At the r2SCAN+SOC level, orthorhombic Zn6PtCu3Mg2 (Imm2, orthorhombic) shows a formation energy from the elements of -0.2 eV atom⁻¹.

According to SevenNet-l3i5 (machine-learned potential), tetragonal W3MoTa (I4mm, tetragonal) (remark: without LO-TO splitting) has an ω_max(Γ) of 185 cm^-1.

According to EAM (force field), tetragonal AuTi3 (P4/mmm, tetragonal) (biaxially strained by +1% in the (001) plane) (remark: doubtful: it relaxed to a cell whose proportions differ from the given one's by over 8%; without LO-TO splitting) has an ω_max(Γ) of 257 cm^-1.

At the HISS level, HfSnO4 (C2/m) shows a computed E_gap of 5.6 eV.

At the AFQMC level, trigonal CdBa2H6 (P-3m1, trigonal) shows a cohesive energy of the solid of 2.489 eV atom⁻¹.

According to CHGNet 0.3.0 (machine-learned potential), rhombohedral IrNaF6 (R-3, rhombohedral) has an average volume per atom of 16 Å³ per atom.

At the MACE-MPA-0 (machine-learned potential) level, tetragonal GaHg2AuTe4 (I-42m, tetragonal) shows a Voigt–Reuss–Hill shear modulus of 12.75 GPa, a VRH-averaged elastic modulus E of 34.35 GPa, a stiffness matrix element C11 of 47.15 GPa, a stiffness matrix element C12 of 32.47 GPa, a stiffness matrix element C13 of 32.77 GPa and a stiffness matrix element C33 of 47.08 GPa.

At the PET-OMAD-S (machine-learned potential) level, GaBP2 (P-4m2) shows an average volume per atom of 15 Å³ per atom.

According to LDA, ZnSiO3 (R-3c) has a computed direct band gap of 3.044 eV.

At the r2SCAN level, Sr2Ir2AlSi (P4mm) shows a near-Fermi-level density of states (DOS, window half-width ≈ 0.4 eV) of 0.458 states/eV per atom and a Γ-point frequency of the computational cell's topmost phonon branch of 379.1 cm^-1.

According to MACE-MPA-0 (machine-learned potential), NaInRuH6 (P312) has an average volume per atom of 11 Å³ per atom.

At the PET-OMat-S (machine-learned potential) level, triclinic InAlGa4N2As4 (P1, triclinic) shows an average volume per atom of 20 Å³ per atom.

According to r2SCAN+rVV10, orthorhombic V2B3 (Cmcm, orthorhombic) (+3% uniaxial deformation along [100]) has an average volume per atom of 8 Å³ per atom. Measurements on unstrained V2B3 (Cmcm) find a volume of 8.41 Å³/atom (diffraction).

According to HSE06, monoclinic Zn2Ge2P3Bi (C2, monoclinic) has an average volume per atom of 22 Å³ per atom.

According to PET-OMat-S (machine-learned potential), orthorhombic WGe5C6 (C222, orthorhombic) has a Voigt–Reuss–Hill shear modulus of 102.3 GPa, a VRH-averaged elastic modulus E of 252.9 GPa, a Poisson's ratio ν_H in the Hill approximation of 0.236, an isotropic aggregate V_P of 6.596 km/s, an aggregate shear-wave velocity V_S of 3.877 km/s and a Θ_D (elastic) of 550.0 K.

According to PBEsol, trigonal CdAs2O6 (P-31m, trigonal) has a lowest optical-branch frequency at the BZ center (negative for an imaginary mode) of 133.4 cm^-1, a mean phonon thermal conductivity κ_ph at a temperature of 300 K of 10.49 W/(m K), an in-plane (⊥ c) lattice thermal conductivity at room temperature of 12.94 W/(m K), a κ_L along the c axis at room temperature of 5.595 W/(m K) and a mean phonon thermal conductivity κ_ph at room temperature, excluding phonon-isotope scattering of 10.64 W/(m K).